Al3N6Sc2Y (space group Cm), neutral missing N atom (V_N) (site 1 of 6), 24-atom host supercell, chemical potentials taken from the elemental phases / PET-OMat-S+D3(BJ) (machine-learned potential) / defect formation enthalpy ΔHf: 4.2 eV
Cd5SSe4 (space group Imm2), neutral Li in an interstitial position (Li_i), 30-atom host supercell, chemical potentials taken from the elemental phases / PBE / defect formation enthalpy ΔHf: -0.5 eV
(11-20) BeO2Zn surface (space group P3m1), film 7.4 angstroms in thickness / HSE06@PBE / calculated band gap Eg: 4.2 eV
BiClTe (space group P6_3mc), free-standing 2D crystal, 2-layer slab / r²SCAN+D3(BJ) / orientationally averaged effective hole mass (harmonic average): 1.528 m_0
(010) Cd4S3Se surface (space group Cm), film 6.4 angstroms in thickness / PBE / CBM depth below vacuum: 4.1 eV
Mg2CdZn2O5 (space group Cm) / PBE / lattice parameter along the a axis: 5.752 Å / cell length b: 3.321 Å / c lattice constant: 13.91 Å
BrPV (space group P6_3mc), free-standing 2D crystal, 4-layer slab / PBE+D3(BJ) (remark: doubtful) / electron work function: 5.3 eV
Cl4HfN4Sn2Zr, free-standing 2D crystal / PBEsol / CBM depth below vacuum: 5.6 eV
BiO3Ru (space group R3c) / MACE-MPA-0 (machine-learned potential) / polycrystalline shear modulus in the Voigt-Reuss-Hill approximation: 36.33 GPa / polycrystalline Young's modulus (Hill): 99.26 GPa / elastic constant C11: 211.5 GPa / elastic constant C12: 155.1 GPa / elastic constant C13: 92.66 GPa / elastic constant C33: 116.0 GPa
Nb2STe3, free-standing 2D crystal / LDA (remark: doubtful: it includes the strain energy of another functional's geometry) / heat of formation: -0.6 eV atom⁻¹
CdMgO2 (space group R-3m) / HSE03 / calculated band gap Eg: 2.7 eV
(100) GePt2Si surface (space group Pmma), film 7.5 angstroms in thickness / WC (remark: doubtful: it includes the strain energy of another functional's geometry) / surface energy per unit area: 1.0 J/m2
Ge3C (space group P-4m2), Ga substituting for Ge (site 2 of 4), 16.7% Ga / GFN1-xTB (tight binding) / D(E) averaged from about 0.4 eV below to about 0.4 eV above EF: 0.167 states/eV per atom
HfO2, thin (100)-oriented layer, with a thickness of about 8 Å / PBE / CBM depth below vacuum: 3.0 eV
(001) rock-salt BaSe surface, film 16.4 angstroms in thickness / PBE+rVV10L / calculated band gap Eg: 1.7 eV [experiment: bulk BaSe (Fm-3m): band gap 3.6 eV]
(010) S2SeZn3 surface (space group Cc), film 11.4 angstroms in thickness / LDA / VBM depth below vacuum: 6.0 eV